First-principles data

cubic Laves phase YAl$_2$, at 0.5 GPa | PBEsol | D(E) averaged from about 0.2 eV below to about 0.2 eV above E$_F$ 0.612 states/eV per atom
Ti$_3$SiO$_8$ [P2/m], (001) in-plane biaxial strain of -3.6% | LAK (remark: doubtful) | conduction-band effective mass 1.10 m_0
Mg$_3$Ge$_2$O$_7$ [Cmc2$_1$] | MACE-MPA-0 (machine-learned potential) | formation energy from the elements -2.30 eV per atom
K4ZnP2 [R-3m], +1% biaxial strain in the (0001) plane, other dimensions held | PBE | calculated band gap 0.92 eV
cubic double perovskite Ba$_2$YBiO$_6$ | r2SCAN | atomic volume 16.0 Å^3/atom [measured: volume 15.73 Å³/atom (diffraction)]
TaNbCN [P3m1] | PBEsol | atomic volume 10.9 Å^3/atom
GaPO4 [I-4] | PBE+D3(BJ)-ATM | formation energy from the elements -2.11 eV per atom [measured: GaPO4 (trigonal, P3121): formation enthalpy -1413 kJ/mol]
MnZnAsCl [Cm] | PBE+D3(BJ) | calculated band gap 0.43 eV
SnSi$_4$C$_5$ [P3m1] | PBE+D2 | conduction-band effective mass 0.36 m_0
Si [Ia$\bar{3}$], at 3 GPa | PET-MAD-S 1.6 (machine-learned potential) (remark: without LO-TO splitting) | ω$_{max}$(Γ) 478 cm-1 [measured: Si (diamond cubic, Fd-3m) at ambient pressure: highest zone-centre phonon 520 cm⁻¹ (single crystal, micro-Raman)]
HgZnS$_2$ [P3m1], at the lattice parameters of HgZnSe$_2$ | SevenNet-l3i5 (machine-learned potential) | lowest optical phonon frequency at Γ (imaginary shown as negative) 45.87 cm-1
beta-HgS [F$\bar{4}$3m] | PBEsol | lattice constant a 5.889 Å | theoretical density 7.567 g/cm³ | nearest-neighbor distance averaged over all atoms 2.550 Å [measured: a = 5.84 Å (β, zincblende, 298 K), density 7.7 g/cm³ (zincblende, 300 K)]
GeSb$_2$Se$_4$, free-standing 2D crystal | r2SCAN | calculated direct gap E$_g$,dir 0.505 eV
NbMn$_2$Al [Fm$\bar{3}$m], spin polarisation off | LDA (remark: doubtful: it includes the strain energy of another functional's geometry) | E − E$_{FM}$ (FM-initialized reference) 50.58 meV per Mn atom
NbMoS$_4$ [P$\bar{6}$m2], +1% uniaxial strain parallel to [11$\bar{2}$0] | PBEsol | D(E) averaged from about 0.2 eV below to about 0.2 eV above E$_F$ 0.432 states/eV per atom
TaPtNi$_2$Si$_4$ [Pm] | PBEsol | average distance from the Ta site to its 13 nearest neighbors 2.894 Å
NbNi$_9$Al$_2$ [P4/mmm], -0.75% uniaxial strain parallel to [100] | optB88-vdW (remark: doubtful) | D(E) averaged from about 0.4 eV below to about 0.4 eV above E$_F$ 0.528 states/eV per atom
LaBiTi$_2$O$_6$ [P4/mmm], at 12 GPa | PBEsol | change in cell volume -5.449 %
HfTi$_3$Si$_4$ [P2$_1$/m] | LDA | calculated band gap 0.00 eV
Sn$_5$S$_3$Se$_2$ [Imm2], at the lattice parameters of Pb$_5$S$_3$Se$_2$ | PBE | nearest-neighbor distance averaged over all atoms 2.733 Å | average distance from the Sn site to its 6 nearest neighbors 3.050 Å
TiZrN2 [P-6m2], +1% biaxial strain in the (10-10) plane | PBE | atomic volume 11.1 Å^3/atom
Cu$_2$InGaO$_4$ [P2/m], -1% uniaxial strain parallel to [100] | LDA | lattice constant a 5.360 Å | unit-cell edge length b 3.111 Å | c 5.970 Å | theoretical density 6.579 g/cm³ | nearest-neighbor distance averaged over all atoms 1.871 Å | minimum distance from In to its nearest neighbors 2.132 Å
LaYFe$_2$O$_6$ [P$\bar{3}$m1] | r2SCAN (remark: not the ground state) | net spin moment 0.99 μB/atom
YZnGaO$_4$ [R3m], (10$\bar{1}$0) in-plane biaxial strain of +1.6% | SevenNet-0 (machine-learned potential) | elastic strain energy 3.990 meV per atom | average of the two in-plane principal stresses (tension taken as positive) 3.115 GPa